cubic cobalt ferrite (Fd-3m, No. 227), -3% (001) biaxial strain; DFT-r2SCAN (remark: doubtful); V/N 10.5 Å3/atom
PtCu4 (R-3m), +1.5% biaxial strain in the (0001) plane; MEAM (force field); V/N 12.9 Å3/atom
monoclinic Hf4Ti3N7 (C2/m, No. 12), -1% strain applied along the [010] axis; PET-OMAD-S (machine-learned potential); V/N 10.5 Å3/atom
monoclinic MoCr3O8 (P2/m, No. 10), -1.6% strain applied along the [001] axis; DFT-PBEsol; V/N 9.7 Å3/atom
hexagonal ZrMo2N3 (P6322, No. 182); PET-OMat-S (machine-learned potential); V/N 10.8 Å3/atom
trigonal As3GaN4 (P3m1, No. 156); PET-MAD-S 1.6 (machine-learned potential); V/N 16.9 Å3/atom
hexagonal niobium diboride (P63/mmc, No. 194), 8 GPa; DFT-PBEsol; V/N 9.5 Å3/atom
β-MgCl2 (P-3m1); PBE+D3(BJ); V/N 22.1 Å3/atom; vs measured: volume = 22.68 Å³/atom (diffraction)
trigonal Pd3AuSn2 (P-3m1, No. 164), -2% strain applied along the [1-100] axis; PET-OMat-S (machine-learned potential); V/N 17.8 Å3/atom
monoclinic Ge7C (C2/m, No. 12); DFT-PBEsol; V/N 19.9 Å3/atom
NbMoN2 (P-6m2), at 2.5 GPa; DFT-PBEsol; V/N 10.1 Å3/atom
rhombohedral PbGe2C (R3m, No. 160); DFT-PBEsol; V/N 20.6 Å3/atom
cubic ScInN2 (Fd-3m, No. 227); DFT-PBE; V/N 12.3 Å3/atom
orthorhombic Ag3Sb (Pmm2, No. 25), -1.6% strain applied along the [100] axis; DFT-r2SCAN; V/N 19.6 Å3/atom; vs measured: unstrained Ag3Sb (Pmm2): volume = 18.93 Å³/atom (diffraction)
ZB indium(III) phosphide; PET-OMat-S+D3(BJ) (machine-learned potential); V/N 25.6 Å3/atom; vs measured: volume = 25.27 Å³/atom (diffraction)
BiAlO3 (R-3); DFT-PBE; V/N 16.0 Å3/atom
beta-sodium metagallate; DFT-PBE; V/N 13.7 Å3/atom; vs measured: volume = 13.12 Å³/atom (diffraction)
trigonal GeSiCSn (P3m1, No. 156), +2.4% (0001) biaxial strain; DFT-r2SCAN; V/N 19.3 Å3/atom
wurtzite GaN (P63mc), +2% uniaxial strain along [1-100]; PET-MAD-S 1.6 (machine-learned potential); V/N 11.5 Å3/atom; vs measured: unstrained GaN (P63mc): volume = 11.52 Å³/atom (diffraction)
ZrTiH2 (Pmmm), +1% biaxial strain in the (010) plane; PET-OMAD-S (machine-learned potential); V/N 11.4 Å3/atom
monoclinic Co2Ni3CuAl6 (Cm, No. 8), -1.5% strain applied along the [001] axis; DFT-PBE; V/N 12.1 Å3/atom
orthorhombic Ca2CdCo3O6 (Fmmm, No. 69); PBE+U; V/N 13.5 Å3/atom
SnGe (P3m1), -3.6% uniaxial strain along [0001]; DFT-PBEsol; V/N 28.0 Å3/atom
orthorhombic Mg3ZnO4 (Cmmm, No. 65), -0.8% strain applied along the [010] axis; DFT-PBE; V/N 9.7 Å3/atom